Simulation summary

compound  space group  system  measured  method  remark  bulk modulus B$_0$ [GPa]
FeAl$_2$O$_4$ spinel  -  -  bulk modulus 210.3 GPa (single crystal, MHz ultrasonics)  optB86b-vdW  -  194
face-centered cubic Pb  -  -  bulk modulus 45.8 GPa (293 K, typical value)  B3LYP  -  38
rock-salt BaS  -  -  bulk modulus 55.1 GPa (high-pressure X-ray diffraction)  HSE  -  44
bixbyite In$_2$O$_3$  -  -  bulk modulus 194 GPa (powder, XRD equation of state)  r²SCAN  -  169
cubic KI  #225  geometry: r2SCAN-rVV10  bulk modulus 12.2 GPa (NaCl structure, 298 K, from single-crystal elastic constants)  RPA  -  13
Ti$_2$GaN MAX phase  -  -  bulk modulus 189 GPa (powder, synchrotron XRD in a diamond anvil cell to 50 GPa)  r²SCAN  -  172
rock-salt AgBr  Fm-3m  -  bulk modulus 40.5 GPa  BEEF-vdW  -  33
hexagonal Ti$_3$AlC$_2$  #194  -  bulk modulus 165 GPa (sound velocities)  optB86b-vdW  -  163
fluorite-type SrF$_2$  -  -  bulk modulus 69.44 GPa (fluorite, 295 K, isothermal, ultrasonic pulse)  AM05  -  68
monoclinic MnSiO$_3$  #14  -  bulk modulus 102 GPa (clinopyroxene P21/c)  revPBE+D3, Reuss's bound, as under hydrostatic pressure  D3 may have made this false  48
hexagonal LuMnO$_3$  #185  -  -  r2SCAN+D3  -  180
orthorhombic TiOCl  #59  -  bulk modulus 31 GPa (orthorhombic layered oxyhalide, ambient-pressure phase, 300 K, synchrotron x-ray powder diffraction)  r2SCAN0, Reuss's bound, as under hydrostatic pressure  -  13
half-Heusler NbFeSb  -  -  -  HSE06+D3  -  212
hcp Tc  #194  -  bulk modulus 281 GPa  optB88-vdW  -  299
nickelphosphide (Ni$_3$P)  -  -  bulk modulus 195 GPa (schreibersite, 298 K, isothermal, third-order Birch-Murnaghan fit, powder and single-crystal data, synchrotron XRD compression)  revPBE  -  190
Tl3AsSe3  R3m  -  -  B3LYP  it relaxed far from the starting structure  5
cubic Cs$_2$KMnF$_6$  -  -  -  PBE0  -  34
orthorhombic PbFeO(BO$_3$)  #62  -  -  HSEsol  -  73
rock-salt YbSe  Fm-3m  -  bulk modulus 61 GPa  HSEsol  -  53
CoPt3  Pm-3m  -  -  r2SCAN+D4  -  250
rock-salt EuTe  #225  -  bulk modulus 40 GPa (298 K)  revPBE+D3  -  38
cubic LaRu$_4$Sb$_{12}$  #204  -  bulk modulus 98 GPa  rev-vdW-DF2  -  98
dolomite (CaMg(CO$_3$)$_2$)  -  -  bulk modulus 94.9 GPa (dolomite)  PBE+D3, Reuss's bound, as under hydrostatic pressure  -  89
cubic KTaO$_3$  #221  -  bulk modulus 230 GPa  SCAN  -  214
Li2O  Fm-3m  -  bulk modulus 82 GPa (300 K, from elastic constants by inelastic neutron scattering)  PBE0  -  88
rock-salt ZrC  #225  -  bulk modulus 206 GPa (298 K)  optB86b-vdW  -  230
γ-CuI  F-43m  -  bulk modulus 36.6 GPa (powder, high-pressure neutron diffraction)  PET-OMAD, Reuss's bound at 300 K, on a structure that the potential relaxed and DFT didn't  -  46
zircon-type LuPO$_4$  #141  -  bulk modulus 169.3 GPa (Hill average of elastic constants measured by Brillouin scattering)  AM05  -  148
Pd  Fm-3m  -  bulk modulus 193 GPa (fcc, 298 K, from elastic constants)  RPBE  -  146
ilmenite FeTiO$_3$  -  -  bulk modulus 170 GPa (ilmenite, 298 K)  rev-vdW-DF2  -  190
Be4B  P4/nmm  -  bulk modulus 132 GPa (ceramic, contains BeO and BeB2 impurities and some porosity)  GGA-PBE  -  139
cubic LaB$_6$  #221  -  bulk modulus 164 GPa (CaB6 type)  r²SCAN  -  180